compound  symmetry  system  expt.  theory  remark  result
TiNbCu2 intermetallic  Pmmm  on the lattice of TiMoCu2  -  vdW-DF2  -  density of states within about 0.2 eV of the Fermi level 0.973 states/eV per atom; mean Fermi velocity 3.822 10⁵ m/s
rutile ruthenia  -  -0.5% uniaxial strain along [110]  -  DFT-PBE  -  density of states within about 0.2 eV of the Fermi level 0.589 states/eV per atom; energy relative to the unstrained cell 0.401 meV/atom; uniaxial stress, positive in tension -2.107 GPa
ordered Mo0.5W0.5C  P-6m2  -  -  DFT-PBE  -  density of states within about 0.2 eV of the Fermi level 0.168 states/eV per atom
B19 MoIr  -  -  -  DFT-PBEsol  doubtful: the average over energy may be far from the value at the Fermi level itself, and can even change the other way  density of states within about 0.2 eV of the Fermi level 0.668 states/eV per atom
Mo2CGe  P6_3/mmc  on the lattice of Ti2CGe  -  DFT-PBE  -  density of states within about 0.2 eV of the Fermi level 0.565 states/eV per atom
CaCuO2 (calcium copper oxide)  P4/mmm  -  -  DFT-r2SCAN  -  density of states within about 0.2 eV of the Fermi level 0.172 states/eV per atom; mean Fermi velocity 6.823 10⁵ m/s; Drude plasma energy (mean over directions) 4.355 eV; Drude plasma energy (in the basal plane) 5.318 eV; Drude plasma energy (along c) 0.586 eV; resistivity times mean free path, ρλ (mean over directions) 18.50 10⁻¹⁶ Ω m²
elemental sodium  Im-3m  -0.5% biaxial strain in the (110) plane  unstrained Na (Im-3m): plasma energy 5.91 eV (from optical plasma edge, core polarisation neglected)  DFT-PBEsol  -  density of states within about 0.2 eV of the Fermi level 0.457 states/eV per atom; mean Fermi velocity 10.71 10⁵ m/s; Drude plasma energy (mean over directions) 6.032 eV; resistivity times mean free path, ρλ (mean over directions) 13.96 10⁻¹⁶ Ω m²; energy relative to the unstrained cell 0.025 meV/atom; mean in-plane stress, positive in tension -0.051 GPa
TaMoC2 (tantalum molybdenum carbide)  P-3m1  -  -  DFT (LDA)  -  density of states within about 0.2 eV of the Fermi level 0.551 states/eV per atom; mean Fermi velocity 3.991 10⁵ m/s; shear modulus (Hill average) 208.1 GPa; Young's modulus (Hill average) 520.6 GPa; elastic constant C11 554.9 GPa; elastic constant C12 159.3 GPa
elemental potassium  Fm-3m  -  K (bcc, Im-3m): plasma energy 3.72 eV (optical)  DFT-r2SCAN  -  density of states within about 0.2 eV of the Fermi level 0.732 states/eV per atom; mean Fermi velocity 8.637 10⁵ m/s; Drude plasma energy (mean over directions) 4.243 eV; resistivity times mean free path, ρλ (mean over directions) 22.94 10⁻¹⁶ Ω m²; energy relative to the bcc structure -2.41 meV/atom
NbMo2 intermetallic  P-3m1  -  -  DFT-PBE  -  density of states within about 0.2 eV of the Fermi level 0.532 states/eV per atom; mean Fermi velocity 7.753 10⁵ m/s
Au  Fm-3m  +2% biaxial strain in the (001) plane  unstrained Au (Fm-3m): plasma energy 9 eV (approximate, Drude plasma energy), plasma energy 9 eV  PW91  -  density of states within about 0.2 eV of the Fermi level 0.291 states/eV per atom; mean Fermi velocity 13.37 10⁵ m/s; Drude plasma energy (mean over directions) 8.703 eV; Drude plasma energy (in the basal plane) 8.712 eV; Drude plasma energy (along c) 8.685 eV; resistivity times mean free path, ρλ (mean over directions) 8.750 10⁻¹⁶ Ω m²
indium monoiodide  P6_3/mmc  on the lattice of LaI  -  DFT (LDA)  -  density of states within about 0.2 eV of the Fermi level 0.183 states/eV per atom; mean Fermi velocity 6.373 10⁵ m/s
IrCuAl3 intermetallic  P3m1  -  -  DFT-PBE  -  density of states within about 0.2 eV of the Fermi level 0.203 states/eV per atom
TaSiC2  P3m1  -  -  DFT-PBE  -  density of states within about 0.2 eV of the Fermi level 0.488 states/eV per atom; mean Fermi velocity 3.303 10⁵ m/s; Drude plasma energy (mean over directions) 3.784 eV; Drude plasma energy (in the basal plane) 3.713 eV; Drude plasma energy (along c) 3.921 eV; resistivity times mean free path, ρλ (mean over directions) 14.03 10⁻¹⁶ Ω m²
LaIn3 intermetallic  Pm-3m  -  -  DFT (LDA)  -  density of states within about 0.2 eV of the Fermi level 0.532 states/eV per atom
Heusler TiRu2Al  -  -  -  DFT-PBEsol  doubtful: the average over energy may be far from the value at the Fermi level itself, and can even change the other way  density of states within about 0.2 eV of the Fermi level 0.909 states/eV per atom
rocksalt tantalum(IV) carbide  Fm-3m  at 12 GPa  TaC (Fm-3m) at ambient pressure: plasma energy 7.9 eV (fit to optical phase data)  DFT-PBEsol  -  density of states within about 0.2 eV of the Fermi level 0.301 states/eV per atom; mean Fermi velocity 9.875 10⁵ m/s; Drude plasma energy (mean over directions) 8.475 eV; resistivity times mean free path, ρλ (mean over directions) 6.814 10⁻¹⁶ Ω m²
A15 trivanadium silicide  Pm-3n  -  -  DFT-PBE  -  density of states within about 0.2 eV of the Fermi level 1.483 states/eV per atom
Ti2VC3 (titanium vanadium carbide)  I4/mmm  -  -  DFT-PBEsol  -  density of states within about 0.2 eV of the Fermi level 0.354 states/eV per atom; shear modulus (Hill average) 203.1 GPa; Young's modulus (Hill average) 492.3 GPa; elastic constant C11 537.9 GPa; elastic constant C12 186.2 GPa; elastic constant C13 126.5 GPa
Ta2WN3 (tantalum tungsten nitride)  P-6  on the lattice of Ta2NbN3  -  rVV10  -  density of states within about 0.2 eV of the Fermi level 0.408 states/eV per atom
NbZr2CN2  I4mm  -  -  DFT-PBE  -  density of states within about 0.2 eV of the Fermi level 0.306 states/eV per atom
Li2AgIn intermetallic  F-43m  -  -  revTPSS  -  density of states within about 0.2 eV of the Fermi level 0.315 states/eV per atom; mean Fermi velocity 10.50 10⁵ m/s
L10 AuCu  -  -  AuCu (fcc, Fm-3m): Young's modulus 102.97 GPa (polycrystal)  DFT-PBEsol  -  density of states within about 0.2 eV of the Fermi level 0.279 states/eV per atom; mean Fermi velocity 9.571 10⁵ m/s; shear modulus (Hill average) 45.32 GPa; Young's modulus (Hill average) 125.2 GPa; elastic constant C11 243.7 GPa; elastic constant C12 137.6 GPa
CuAl intermetallic  P2/m  -  -  WC  -  density of states within about 0.2 eV of the Fermi level 0.326 states/eV per atom
Na2Li intermetallic  I4/mcm  -  -  optB88-vdW  -  density of states within about 0.2 eV of the Fermi level 0.470 states/eV per atom
Pt5AlP  P4/mmm  on the lattice of Pt5InP  -  DFT (LDA)  -  density of states within about 0.2 eV of the Fermi level 0.165 states/eV per atom
B2 RuGa  Pm-3m  at 1.5 GPa  -  DFT-r2SCAN  -  density of states within about 0.2 eV of the Fermi level 0.843 states/eV per atom; mean Fermi velocity 5.005 10⁵ m/s
beta-cobalt monoaluminide  -  at 5 GPa  -  DFT-r2SCAN  -  density of states within about 0.2 eV of the Fermi level 0.340 states/eV per atom; mean Fermi velocity 3.379 10⁵ m/s; Drude plasma energy (mean over directions) 3.855 eV; resistivity times mean free path, ρλ (mean over directions) 19.32 10⁻¹⁶ Ω m²
CoPtAgAl3 intermetallic  P4mm  on the lattice of CoPtNiAl3  -  DFT-PBEsol  -  density of states within about 0.2 eV of the Fermi level 0.364 states/eV per atom; spin polarisation near the Fermi level 1.47 %; largest spin moment on one atom 0.493 μB
SrRh2Ge2 (strontium rhodium germanide)  I4/mmm  -  -  DFT-PBEsol  -  density of states within about 0.2 eV of the Fermi level 0.306 states/eV per atom; shear modulus (Hill average) 62.22 GPa; Young's modulus (Hill average) 154.1 GPa; elastic constant C11 195.4 GPa; elastic constant C12 82.00 GPa; elastic constant C13 59.80 GPa
HfAu2Al intermetallic  Fm-3m  -  -  WC  -  density of states within about 0.2 eV of the Fermi level 0.308 states/eV per atom
beta-Sn  I41/amd  -0.8% biaxial strain in the (001) plane  -  DFT (LDA)  -  density of states within about 0.2 eV of the Fermi level 0.463 states/eV per atom; mean Fermi velocity 12.88 10⁵ m/s